Task: estimate the DD-r2SCANH result for hexalithium uranate (R-3m).
Answer: computed largest energy gap near the Fermi level 5.883 eV and computed highest occupied to lowest unoccupied eigenvalue gap 5.883 eV

Task: estimate the HISS+SOC result for P incorporated on the As sublattice (PAs) (site 2 of 2) in In7As4Sb3 (R3) (1 in 8).
Answer: computed largest energy gap near the Fermi level 0.554 eV and computed highest occupied to lowest unoccupied eigenvalue gap 0.554 eV

Task: estimate the HISS result for a 2D form of Sn2S3Te.
Answer: computed largest energy gap near the Fermi level 1.483 eV and computed highest occupied to lowest unoccupied eigenvalue gap 1.483 eV

Task: estimate the HSE06+D3(BJ) result for O2I (P2_1/c).
Answer: computed largest energy gap near the Fermi level 2.571 eV and computed highest occupied to lowest unoccupied eigenvalue gap 2.571 eV

Task: estimate the PBE0 result for La3VAlS7 (P6_3) (remark: not the ground state).
Answer: computed largest energy gap near the Fermi level 2.711 eV, computed highest occupied to lowest unoccupied eigenvalue gap 2.711 eV and largest local spin magnetic moment μ_spin 2.518 Bohr magnetons

Task: estimate the r2SCAN+D3(BJ)-ATM result for MgZnSe2 (Cm).
Answer: computed largest energy gap near the Fermi level 2.431 eV and computed highest occupied to lowest unoccupied eigenvalue gap 2.431 eV

Q: What does B3LYP give for the neutral B vacancy (VB) in Al2GaB3N6 (P31m) (36-atom cell) (remark: doubtful: the moment doesn't fit the electron count, so bands are partly filled on this k-mesh)?
A: The computed largest energy gap near the Fermi level is 3.822 eV, the computed highest occupied to lowest unoccupied eigenvalue gap is 0.000 eV, the total spin magnetic moment of the cell is 1.5 Bohr magnetons and the largest local spin magnetic moment μ_spin is 0.436 Bohr magnetons.

Task: estimate the optB86b-vdW result for Bi substituting for Ca in CaMg3O4 (Cmmm) (1 in 6).
Answer: computed largest energy gap near the Fermi level 2.907 eV and computed highest occupied to lowest unoccupied eigenvalue gap 0.389 eV

Q: What does HSE give for InGa4P5 (I-4)?
A: The computed largest energy gap near the Fermi level is 2.326 eV and the computed highest occupied to lowest unoccupied eigenvalue gap is 2.326 eV.

Q: What does HSE give for Ga2AlPAs2 (C2)?
A: The computed largest energy gap near the Fermi level is 2.093 eV and the computed highest occupied to lowest unoccupied eigenvalue gap is 2.093 eV.

Task: estimate the N12-SX result for neutral Rh on the Li site (RhLi) in LiScRhSb (F-43m) (64-atom cell) (remark: doubtful).
Answer: computed largest energy gap near the Fermi level 0.814 eV and computed highest occupied to lowest unoccupied eigenvalue gap 0.814 eV

Task: estimate the DD-r2SCANH result for Pb incorporated on the Li sublattice (PbLi) in Li2H6PtO6 (P-3) (1 in 6).
Answer: computed largest energy gap near the Fermi level 2.421 eV, computed highest occupied to lowest unoccupied eigenvalue gap 0.000 eV, total spin magnetic moment of the cell 1 Bohr magnetons and largest local spin magnetic moment μ_spin 0.223 Bohr magnetons

Q: What does HSE give for neutral Se on the S site (SeS) (site 2 of 2) in Pb7S3Se4 (C2/m) (28-atom cell)?
A: The computed largest energy gap near the Fermi level is 0.795 eV and the computed highest occupied to lowest unoccupied eigenvalue gap is 0.795 eV.

Task: estimate the r2SCAN+rVV10 result for a neutral Cu interstitial (Cu_i) in ScMnF5 (C2/c) (28-atom cell).
Answer: computed largest energy gap near the Fermi level 1.350 eV and computed highest occupied to lowest unoccupied eigenvalue gap 1.350 eV

Task: estimate the rSCAN result for a neutral Pb vacancy (site 1 of 2) in MgPb3S4 (R-3m) (32-atom cell).
Answer: computed largest energy gap near the Fermi level 0.760 eV and computed highest occupied to lowest unoccupied eigenvalue gap 0.000 eV

Q: What does HSE give for a neutral Se vacancy (site 1 of 5) in a sheet of TiSn4Se10 (30-atom cell)?
A: The computed largest energy gap near the Fermi level is 0.882 eV and the computed highest occupied to lowest unoccupied eigenvalue gap is 0.882 eV.

Q: What does mTASK give for CsInBr3 (R-3)?
A: The computed largest energy gap near the Fermi level is 1.583 eV and the computed highest occupied to lowest unoccupied eigenvalue gap is 1.583 eV.

Q: What does DFT-LDA give for Al5AsSb4 (I-4)?
A: The computed largest energy gap near the Fermi level is 1.166 eV and the computed highest occupied to lowest unoccupied eigenvalue gap is 1.166 eV.

Task: estimate the DSH result for Sr2Bi2O2Se3 (C2/m).
Answer: computed largest energy gap near the Fermi level 1.900 eV and computed highest occupied to lowest unoccupied eigenvalue gap 1.900 eV

Task: estimate the HSE result for La2GeMoO8 (I-4).
Answer: computed largest energy gap near the Fermi level 3.918 eV and computed highest occupied to lowest unoccupied eigenvalue gap 3.918 eV

Task: estimate the HSE result for B7P2As3Sb2 (R3m).
Answer: computed largest energy gap near the Fermi level 1.028 eV and computed highest occupied to lowest unoccupied eigenvalue gap 1.028 eV

Q: What does vdW-DF-C09 give for KGeF3 (P2_1/m)?
A: The computed largest energy gap near the Fermi level is 3.607 eV and the computed highest occupied to lowest unoccupied eigenvalue gap is 3.607 eV.

Experiment gives undoped MgSe (zinc blende, F-43m) a band gap of 4.05 eV (300 K).
Task: estimate the optB88-vdW result for Sb incorporated on the Mg sublattice (SbMg) in zinc-blende magnesium selenide (F-43m) (1 in 27).
Answer: computed largest energy gap near the Fermi level 1.720 eV and computed highest occupied to lowest unoccupied eigenvalue gap 0.000 eV

When undoped MgSiO3 (enstatite, Pbca) is measured, the band gap is 8.8 eV (300 K, normal-incidence specular reflectance).
Task: estimate the HISS result for Ti substituting for Mg in bridgmanite (MgSiO3) (Pnma) (1 in 8).
Answer: computed largest energy gap near the Fermi level 4.838 eV, computed highest occupied to lowest unoccupied eigenvalue gap 4.364 eV, total spin magnetic moment of the cell 2 Bohr magnetons and largest local spin magnetic moment μ_spin 1.492 Bohr magnetons

Task: estimate the HSE result for potassium tetrafluoroargentate (I4/mcm).
Answer: computed largest energy gap near the Fermi level 4.088 eV and computed highest occupied to lowest unoccupied eigenvalue gap 4.088 eV

Task: estimate the HLE17 result for La incorporated on the Hf sublattice (LaHf) in Hf2TiGeO8 (P2/m) (1 in 4).
Answer: computed largest energy gap near the Fermi level 2.340 eV and computed highest occupied to lowest unoccupied eigenvalue gap 2.340 eV

Measurements on undoped InSb (zincblende, F-43m) find a band gap of 0.18 eV (298 K).
Task: estimate the r2SCANh result for Al incorporated on the In sublattice (AlIn) in indium monoantimonide (1 in 16).
Answer: computed largest energy gap near the Fermi level 0.598 eV and computed highest occupied to lowest unoccupied eigenvalue gap 0.598 eV

Q: What does r²SCAN give for P incorporated on the O sublattice (PO) (next to 1 Ge) in Bi2Ge3O9 (P6_3/m) (1 in 18)?
A: The computed largest energy gap near the Fermi level is 1.712 eV and the computed highest occupied to lowest unoccupied eigenvalue gap is 1.199 eV.

Measurements on undoped TiS3 (P21/m) find a band gap of 0.9 eV (77 K, photocurrent spectroscopy).
Task: estimate the DD-r2SCANH result for Co incorporated on the S sublattice (CoS) (site 3 of 3) in titanium trisulphide (P2_1/m) (1 in 24).
Answer: computed largest energy gap near the Fermi level 0.643 eV, computed highest occupied to lowest unoccupied eigenvalue gap 0.643 eV, total spin magnetic moment of the cell 1 Bohr magnetons and largest local spin magnetic moment μ_spin 1.965 Bohr magnetons

Task: estimate the B3PW91 result for Cu2CoSiO5 (C2/m) (remark: doubtful: the run may have ended in a false, metastable or unconverged electronic or spin state).
Answer: computed largest energy gap near the Fermi level 2.876 eV and computed highest occupied to lowest unoccupied eigenvalue gap 2.876 eV

Task: estimate the DD-RSH-CAM result for Ta incorporated on the Nb sublattice (TaNb) in palmierite-type Ba3Nb2O8 (1 in 4).
Answer: computed largest energy gap near the Fermi level 7.673 eV and computed highest occupied to lowest unoccupied eigenvalue gap 7.673 eV

Task: estimate the HSE result for H4MnPO5F (P-1).
Answer: computed largest energy gap near the Fermi level 5.094 eV, computed highest occupied to lowest unoccupied eigenvalue gap 5.094 eV and largest local spin magnetic moment μ_spin 4.460 Bohr magnetons